When a two-dimensional structure of ZnCd₂Cl₆ (isotropic in-plane strain of +3.6%) is calculated with HSE06, the calculated E_g (direct) is 5.706 eV. When SnSi in F-43m (-3% biaxial strain in the (111) plane) is calculated with MS2, the calculated E_g (direct) is 1.294 eV. We ran HSE06@PBE on Cs2FI in R-3m and found that its calculated E_g (direct) is 4.503 eV. When gallium arsenide is calculated with HSE06@PBE, the calculated E_g (direct) is 1.249 eV. Measurements on it find a band gap of 1.43 eV (zincblende). When monoclinic Mo₄S₃Se₄Te in Pm (-1% strain applied along the [010] axis) is calculated with HSE06@PBE, the calculated E_g (direct) is 1.540 eV. We ran HSE06@PBE on trigonal magnesium sulfide in P3m1 (+2% equibiaxial strain in (0001)) and found that its calculated E_g (direct) is 4.083 eV. We ran HSE06@PBE on tetragonal GaBaLiP₂ in I4̄m2 (+2% strain applied along the [001] axis) and found that its calculated E_g (direct) is 1.353 eV. When orthorhombic TiSnSrBaO₆ in Pmm2 is calculated with HSEsol, the calculated E_g (direct) is 4.735 eV. We ran HSE06@PBE on CuAu-ordered AlGaN₂ and found that its calculated E_g (direct) is 4.168 eV. We ran HSE06 on Zr4S5Se3 in P3m1 and found that its calculated E_g (direct) is 1.426 eV. We ran r²SCAN+rVV10 on orthorhombic InB₃N₂As₂ in Imm2 and found that its calculated E_g (direct) is 1.246 eV. We ran PBE0@PBE on wurtzite zinc telluride in P6₃mc (-1.5% equibiaxial strain in (0001)) and found that its calculated E_g (direct) is 2.993 eV. When ZnTe (P63mc) is measured, the band gap is 2.3 eV (nanostructure, micro-photoluminescence of single nanowires at room temperature). When rock-salt lithium bromide in Fm3̄m (at p = 0.5 GPa) is calculated with HSE06, the calculated E_g (direct) is 6.306 eV. In the lab, LiBr (NaCl structure, Fm-3m) at ambient pressure shows a band gap of 7.6 eV. We ran r2SCAN on Pb4Nb2O9 in P-3m1 and found that its calculated E_g (direct) is 2.941 eV. We ran PBEsol on rhombohedral GaScO₃ in R32 (using the ScAlO₃ cell parameters) and found that its calculated E_g (direct) is 4.242 eV. We ran GLLB-SC on BiSbO4 in P21/c (-3% biaxial strain in the (001) plane) and found that its calculated E_g (direct) is 3.063 eV. We ran LAK on ZnHfP2 in R3m (at 4 GPa) and found that its calculated E_g (direct) is 1.978 eV. When hexagonal YH₂Cl in P6/mmm is calculated with PBE0, the calculated E_g (direct) is 2.689 eV. We ran mBJ on trigonal Sc₂InN₃ in P3̄m1 (+0.8% equibiaxial strain in (0001)) and found that its calculated E_g (direct) is 2.991 eV. We ran AM05 on ScBi2AlO6 in R3 (+3% biaxial strain in the (0001) plane) and found that its calculated E_g (direct) is 3.027 eV. We ran HSE06@PBE on trigonal Cd₂SSe in P3m1 (-1.5% equibiaxial strain in (0001)) and found that its calculated E_g (direct) is 1.589 eV. We ran HSE06@PBE on trigonal Be₃CS in P3m1 (-3.6% equibiaxial strain in (0001)) and found that its calculated E_g (direct) is 2.939 eV. We ran HSE06@PBE on tetragonal Cd₂SeTe in P4̄m2 and found that its calculated E_g (direct) is 1.197 eV. When orthorhombic TiGeO₄ in Cmmm is calculated with PBEsol0, the calculated E_g (direct) is 3.452 eV.